FeOsRhGe (F-43m) / HSE06 hybrid DFT / lowest optical phonon at the zone centre (negative if imaginary): 179.2 cm⁻¹
CuPdAg4 (C2/m) / DFT (PBEsol) / bulk modulus: 137 GPa
ordered BaPdTe$_{0.75}$Se$_{0.25}$ (Imm2) / SevenNet-0 (machine-learned potential) / energy of formation: -1.2 eV/atom
Ba$_3$Sb$_2$O$_8$ (R$\bar{3}$m), +2.4% isotropic strain within the (0001) plane / DFT-LDA / volume: 17 Å³/atom
PdIn (P6/mmm) / DFT (PBEsol) / resistivity times mean free path, ρλ (along c): 6.778 10⁻¹⁶ Ω m² / energy relative to the P213 structure: 38.45 meV/atom
rock-salt YN (Fm$\bar{3}$m), +1% isotropic strain within the (001) plane / HISS / volume: 15 Å³/atom; vs measured: unstrained YN (Fm-3m): volume 14.50 Å³/atom (diffraction)
Ti$_6$PtSn$_2$ (P$\bar{6}$2m) / HSE06 hybrid DFT / energy of formation: -0.5 eV/atom
Nb$_2$Cr$_3$Mo (R$\bar{3}$m), +1% equibiaxial strain in (0001), other strain components zero / r2SCAN meta-GGA / computed band gap: 0.0 eV
Mg2SeTe (R-3m), +1% uniaxial strain along [1-100], other dimensions held / r2SCAN meta-GGA / energy relative to the unstrained cell: 0.763 meV/atom / uniaxial stress, positive in tension: 1.064 GPa
Hf$_2$ZrVN$_4$ (Pmm2), lattice fixed to that of Hf$_2$ZrTaN$_4$ / r2SCAN meta-GGA / mean distance to the nearest neighbour: 2.237 Å / mean distance from the V site to its 6 nearest neighbours: 2.231 Å
Pd$_3$Zn (I4/mmm) / HSE06 hybrid DFT / density of states within about 0.2 eV of the Fermi level: 0.356 states/eV per atom / mean Fermi velocity: 4.000 10⁵ m/s
RbKAuAs (Ama2) / r2SCAN+D4 / computed smallest direct gap: 1.277 eV
Zr$_3$S$_2$Se$_4$ (R3), under 1.5 GPa pressure / HSE06+D3 / computed band gap: 1.0 eV
NaAgGa$_2$Te$_4$ (I$\bar{4}$) / optB88-vdW / mean electron mass: 0.09 m_e
PbCdSe2 (R3m) / r2SCAN+rVV10 / mean electron mass: 0.28 m_e
V$_4$CuGa (Cmmm) / MACE-MPA-0 (machine-learned potential) / bulk modulus: 134 GPa
ZrVP (I4/mmm) / r2SCAN meta-GGA / volume: 15 Å³/atom; vs measured: ZrVP (Pnma): volume 15.39 Å³/atom (diffraction)
ordered Mg$_{0.5}$Cd$_{0.5}$S$_{0.25}$Te$_{0.75}$ (Cm), -3.6% equibiaxial strain in (001), other strain components zero / DFT-LDA / computed band gap: 1.2 eV
CsH$_2$I (Pmmn), +2.4% isotropic strain within the (001) plane / DFT (PBEsol) / computed band gap: 4.3 eV
wurtzite CdS (P63mc), -2% uniaxial strain along [0001] / r2SCAN+D3(BJ)-ATM / computed band gap: 1.7 eV; vs measured: unstrained CdS (P63mc): band gap 2.4 eV (bulk)
Ti$_3$Pd$_5$ (P4/mmm), -1.5% isotropic strain within the (001) plane / MACE-MPA-0 (machine-learned potential) (remark: without LO-TO splitting) / top optical phonon: 231 cm-1
La$_2$ScGa$_2$ (Immm) / DFT (PBEsol) / energy of formation: -0.5 eV/atom
Sr$_2$BiCl (R$\bar{3}$m) / PET-OMat-S (machine-learned potential) / energy of formation: -1.5 eV/atom
ZnAlBO$_4$ (I$\bar{4}$), +1.6% isotropic strain within the (001) plane / r2SCAN+D4 / lowest optical phonon at the zone centre (negative if imaginary): 181.8 cm⁻¹ / mean electronic relative permittivity: 2.985 / long-wavelength refractive index (mean over directions): 1.728 / birefringence (extraordinary less ordinary index): -0.013